Simulation summary

r²SCAN+rVV10 run on InNbO4 (indium niobate) in C2/m, No. 12 finished: calculated lowest direct band-gap energy E_dir = 4.383 eV
HSE06 run on PbB2O3F2 in P31m finished: calculated lowest direct band-gap energy E_dir = 7.069 eV
r²SCAN+D3(BJ) run on Sb6SeTe8 in C2/m, sheet, 1 layer finished: calculated lowest direct band-gap energy E_dir = 0.977 eV
HSE06 run on KTlI2 (11-20) surface in R-3m, No. 166, 9.8 Å thick film finished: calculated lowest direct band-gap energy E_dir = 3.833 eV
r²SCAN+D3(BJ) run on ScIn2AlN4 (100) surface in I-4, No. 82, 12.0 Å thick film finished: calculated lowest direct band-gap energy E_dir = 0.375 eV
HSE06+D3 run on Hf4SnS10 in C2/m, sheet, 2 layers finished: calculated lowest direct band-gap energy E_dir = 2.212 eV
HISS run on Sr2InNbO6 in P21/c, No. 14 finished: calculated lowest direct band-gap energy E_dir = 6.345 eV
HSE06 run on CaY2Se4 in Imma finished: calculated lowest direct band-gap energy E_dir = 1.927 eV
HSE06 run on Cs2Y2S3Te (11-20) surface in P3m1, No. 156, 8.3 Å thick film finished: calculated lowest direct band-gap energy E_dir = 2.850 eV
rev-vdW-DF2 run on scheelite-type calcium molybdate finished: calculated lowest direct band-gap energy E_dir = 3.371 eV [measured: band gap 4.76 eV (single crystal, optical absorption edge)]
HSEsol run on NaSbS2 (sodium antimony disulfide), (001)-oriented film, approx. thickness 11 Å, Li instead of the outermost Na finished: calculated lowest direct band-gap energy E_dir = 0.895 eV
MS1 run on SrPtO3 in R-3, No. 148 finished: calculated lowest direct band-gap energy E_dir = 1.837 eV
r²SCAN run on AlHfNbO6 in P42nm, No. 102 finished: calculated lowest direct band-gap energy E_dir = 2.891 eV
HSE12s run on CsO (cesium peroxide) in Cmce, No. 64, (110) face, 15.9 Å thick film finished: calculated lowest direct band-gap energy E_dir = 2.071 eV
HSE12s run on α-magnesium sesquicarbide finished: calculated lowest direct band-gap energy E_dir = 3.514 eV
HISS run on diamond cubic Si in Fd-3m, (311) surface, 6.6 Å film, hydrogen-capped finished: calculated lowest direct band-gap energy E_dir = 3.032 eV [measured: bulk Si (Fd-3m): smallest direct gap 3.4 eV (300 K)]
HISS run on TlCdSbBr6 in P312, No. 149 finished: calculated lowest direct band-gap energy E_dir = 3.674 eV, reciprocal of the direction-averaged inverse hole effective mass = 1.434 m_e
HISS run on Ga3Al2P3Sb2 (100) surface in Imm2, No. 44, 6.1 Å thick film finished: calculated lowest direct band-gap energy E_dir = 1.292 eV
HSE06 run on Pb2Sn2SSe3 in P4mm, (110) surface, 6.0 Å film finished: calculated lowest direct band-gap energy E_dir = 1.521 eV
HSE06+D3 run on Pt2S3Se in Cm finished: calculated lowest direct band-gap energy E_dir = 1.151 eV
HSE06 run on Tl5F3Br2 (010) surface in C2/m, No. 12, 6.4 Å thick film finished: calculated lowest direct band-gap energy E_dir = 3.197 eV
HISS+SOC run on Sr2Cu2HfSe5 in C2/m, (010) surface, 8.0 Å film finished: calculated lowest direct band-gap energy E_dir = 2.529 eV
PBEsol run on HgZn2S3 (11-20) surface in R3m, No. 160, 5.8 Å thick film finished: calculated lowest direct band-gap energy E_dir = 1.970 eV
BEEF-vdW run on Cd2Zn3S2Se3 in R3m, (11-20) surface, 4.0 Å film finished: calculated lowest direct band-gap energy E_dir = 2.239 eV